Calculated properties

Within r2SCAN meta-GGA, Ni2GeSi (Pmn21) is found to have an EPC constant λ of 0.24, a partial λ of the lowest three phonon branches relative to λ_tot of 28 %, a Tc of 0.00 K, an anisotropic Tc of 0.00 K, an electronic heat capacity coefficient renormalised by electron-phonon coupling of 3.1 mJ/(K² mol of formula units) and an electronic density of states N(EF) for both spin directions of 0.26 per eV per atom. Within r2SCAN+rVV10, Ba6SbP3 (#11) (calculated at 600 K) is found to have an ω at 50% κph accumulation (100 nm grains) of 35 1/cm and an ω at 90% κph accumulation (100 nm grains) of 79 1/cm. Electrons in TeOF2 (#4) was studied in HSE06+SOC, where its 600 K Seebeck coefficient when doped to 1e+18 carriers per cubic centimeter equals -686 uV/K, its 600 K Seebeck coefficient when doped to 1e+19 carriers per cubic centimeter equals -488 uV/K, its 600 K Seebeck coefficient when doped to 1e+20 carriers per cubic centimeter equals -292 uV/K and its 600 K Seebeck coefficient when doped to 1e+21 carriers per cubic centimeter equals -118 uV/K. K3AsS3 (#198) was studied in r2SCAN+rVV10 and r2SCAN, where its frequency of the most intense Raman mode equals 360 1/cm, its area % of the strongest Raman peak equals 31, its Raman efficiency of the strongest peak equals 310 ×10⁻⁹ per cm per sr, its total Raman scattering efficiency equals 1000 ×10⁻⁹ per cm per sr and its directionally averaged high-frequency permittivity equals 3.48. LaCrSeO6 (#163) (calculated at 600 K) was studied in r2SCAN+U, where its median mean free path (MFP) of heat-conducting phonons equals 7.4 nm, its median speed of heat-carrying phonons equals 2.7 km/s and its median τph (heat carriers) equals 3.0 ps. Within r2SCAN meta-GGA, La2Co2AlC (#71) is found to have a maximum phonon frequency of 839 1/cm, a mean vibrational frequency of 222 1/cm, a θD (from mean phonon frequency) of 426 K, a largest phonon band gap of 338 1/cm, a zero-point energy (ZPE) of 41.3 meV per atom and a constant-volume specific heat (Cv, 298 K) of 0.304 J/g·K. Within r2SCAN meta-GGA, Nb2CS MAX phase (#194) is found to have an average frequency weighted by the Nb partial VDOS of 173 1/cm, an average frequency weighted by the C partial VDOS of 554 1/cm and an average frequency weighted by the S partial VDOS of 283 1/cm. Within r2SCAN+rVV10 and r2SCAN, BiAl2Se4 (#126) is found to have a band center of the strongest IR absorption of 354 1/cm, an intensity of the strongest infrared line of 1023 km/mol, a total IR intensity of 2603 km/mol and a highest polar LO phonon frequency of 449 1/cm. BaCaMgSbAs (#36) was studied in r2SCAN and r2SCAN+rVV10, where its εs equals 17. Within r2SCAN+rVV10 and r2SCAN, TeSe (P1) (remark: signs depend on the cell's orientation) is found to have a d11 coefficient of -90.2 pC/N, a d12 coefficient of 64.3 pC/N, a d13 coefficient of 2.4 pC/N, a d14 coefficient of 38.6 pC/N, a d15 coefficient of -3.8 pC/N and a d16 coefficient of 20.0 pC/N. ε-Mn4N was studied in r2SCAN meta-GGA, where its Raman efficiency of the strongest peak equals 0 ×10⁻⁹ per cm per sr and its total Raman scattering efficiency equals 0 ×10⁻⁹ per cm per sr. Within r2SCAN meta-GGA, TlCd(NO2)3 (#146) is found to have a second-order elastic constant C15 of 0.2 GPa. Within r2SCAN meta-GGA, KBa3NbO6 (#167) is found to have a root-mean-square displacement of K along one axis at 0 K of 0.055 Å, a root-mean-square displacement of Ba along one axis at 0 K of 0.038 Å, a root-mean-square displacement of Nb along one axis at 0 K of 0.033 Å and a root-mean-square displacement of O along one axis at 0 K of 0.061 Å. Na2Zn2Si2O7 (#40) was studied in r2SCAN meta-GGA, where its rms vibrational amplitude of Si in the a direction at 298 K equals 0.069 Å, its Si rms displacement from equilibrium along b, ⟨u_b²⟩^(1/2), at 298 K equals 0.078 Å, its √⟨u_c²⟩ of Si at 298 K equals 0.072 Å, its rms vibrational amplitude of O in the a direction at 298 K equals 0.096 Å, its O rms displacement from equilibrium along b, ⟨u_b²⟩^(1/2), at 298 K equals 0.098 Å and its √⟨u_c²⟩ of O at 298 K equals 0.089 Å. NaSi (C2/c) was studied in r2SCAN meta-GGA (remark: without LO-TO splitting), where its highest-frequency Γ mode without LO–TO splitting equals 504 1/cm. In experiments on it, the highest zone-centre phonon is 480 cm⁻¹ (powder, Raman at ambient conditions). Within HSE06 hybrid DFT, Zn3Te2Se (Cc) is found to have an electronic dielectric constant of 6.97, a refr. index of 2.64, a Δn of 0.005, a sub-gap reflectivity R of 0.203 and an electronic part of the polarisability (αel) of 24.9 Å³ per formula unit. pharmacolite (CaHAsO4·2H2O) was studied in r2SCAN+rVV10, where its rms vibrational amplitude of Ca in the a direction at 298 K equals 0.099 Å, its Ca rms displacement from equilibrium along b, ⟨u_b²⟩^(1/2), at 298 K equals 0.099 Å, its √⟨u_c²⟩ of Ca at 298 K equals 0.100 Å, its rms vibrational amplitude of H in the a direction at 298 K equals 0.194 Å, its H rms displacement from equilibrium along b, ⟨u_b²⟩^(1/2), at 298 K equals 0.160 Å and its √⟨u_c²⟩ of H at 298 K equals 0.186 Å. ZnCoGeO4 (#91) was studied in r2SCAN+U, where its √⟨u_c²⟩ of O at 298 K equals 0.070 Å and its rms vibrational amplitude of oxygen in a direction perpendicular to c at 298 K equals 0.068 Å. α-IrSn4 (calculated at 300 K) was studied in r2SCAN meta-GGA, where its median mean free path (MFP) of heat-conducting phonons equals 75 nm, its median speed of heat-carrying phonons equals 2.1 km/s and its median τph (heat carriers) equals 27 ps. Within r2SCAN+rVV10 and r2SCAN, AgGaTeSe (#9) (remark: signs depend on the cell's orientation) is found to have a d11 coefficient of -1.9 pC/N, a d12 coefficient of 1.4 pC/N, a d13 coefficient of 1.1 pC/N, a d15 coefficient of -8.9 pC/N, a d24 coefficient of 7.4 pC/N and a d26 coefficient of 3.7 pC/N. Within r2SCAN and HSE06, Ba2Cu(PO4)2 (#12) is found to have a band center of the strongest IR absorption of 930 1/cm, an intensity of the strongest infrared line of 2226 km/mol, a total IR intensity of 7519 km/mol and a highest polar LO phonon frequency of 1155 1/cm. BaCu(SeO3)2 (#15) was studied in r2SCAN meta-GGA, where its pressure coefficient dω/dp of the highest optical phonon equals 2.5 cm-1/GPa, its Grüneisen parameter of the highest-frequency mode equals 0.11, its minimum phonon Gruneisen parameter with a low-frequency cutoff of 50 cm-1 equals -0.15 and its K equals 36 GPa. Within r2SCAN meta-GGA, RbErO2 (#166) is found to have a root-mean-square displacement of Rb along one axis at 0 K of 0.046 Å, a root-mean-square displacement of Er along one axis at 0 K of 0.030 Å and a root-mean-square displacement of O along one axis at 0 K of 0.056 Å. IrAsTe (#198) was studied in r2SCAN meta-GGA, where its F_vib including zero-point energy at 50 K equals 33 meV per atom, its F_vib including zero-point energy at 100 K equals 30 meV per atom, its F_vib including zero-point energy at 200 K equals 13 meV per atom, its F_vib including zero-point energy at 298 K equals -14 meV per atom, its F_vib including zero-point energy at 600 K equals -141 meV per atom and its F_vib including zero-point energy at 1000 K equals -368 meV per atom. Within r2SCAN+rVV10, CsHoCdTe3 (#63) is found to have a root-mean-square displacement of Cs along one axis at 0 K of 0.051 Å, a root-mean-square displacement of Ho along one axis at 0 K of 0.039 Å, a root-mean-square displacement of Cd along one axis at 0 K of 0.046 Å and a root-mean-square displacement of Te along one axis at 0 K of 0.041 Å. Within r2SCAN meta-GGA, Cu3PSe2S2 (Pmn21) is found to have a mean Cu on-site force constant of 68 N/m, a mean P on-site force constant of 233 N/m, a mean Se on-site force constant of 142 N/m and a mean S on-site force constant of 152 N/m. Within r2SCAN+rVV10, Pt2SnO6 (#12) (calculated at 600 K) is found to have a lattice contribution to the thermal conductivity along a within one grain of size 100 nm of 11 W/(m K), a lattice contribution to the thermal conductivity along b within one grain of size 100 nm of 30 W/(m K) and a κL along c in a single 100 nm grain of 8.9 W/(m K). Zr5ZnSb3 (#193) was studied in PBEsol+SOC, where its a-axis plasma energy equals 2.3 eV and its c-axis plasma frequency equals 2.7 eV. Within HSE06 hybrid DFT, Ba6Mg7H26 (#71) is found to have an electronic dielectric constant of 4.09, a refr. index of 2.02, a Δn of 0.024, a sub-gap reflectivity R of 0.114 and an electronic part of the polarisability (αel) of 62.1 Å³ per formula unit. PdP3O9 (P-1) (at 600 K) was studied in r2SCAN meta-GGA, where its lattice contribution to the thermal conductivity along a within one grain of size 100 nm equals 1.8 W/(m K), its lattice contribution to the thermal conductivity along b within one grain of size 100 nm equals 2.0 W/(m K) and its κL along c in a single 100 nm grain equals 2.2 W/(m K). Within r2SCAN meta-GGA, CaO2 (Pna21) (at 300 K) is found to have a κ_lat of 7.8 W/(m K), a phonon thermal conductivity of the isotopically pure crystal of 7.9 W/(m K), a κL at 100 nm grain size of 6.0 W/(m K), a lattice thermal diffusivity αL of 2.9 mm²/s, an isochoric heat capacity per unit volume of 2.68 MJ/(m³ K) and a heat-capacity-weighted mean anharmonic linewidth relative to frequency (%) of 1.4. LiBaMnO3 (#63) (calculated at 300 K) was studied in r2SCAN+U, where its κ_lat equals 3.3 W/(m K), its phonon thermal conductivity of the isotopically pure crystal equals 3.4 W/(m K), its κL at 100 nm grain size equals 2.7 W/(m K), its lattice thermal diffusivity αL equals 1.3 mm²/s, its isochoric heat capacity per unit volume equals 2.63 MJ/(m³ K) and its heat-capacity-weighted mean anharmonic linewidth relative to frequency (%) equals 5.3.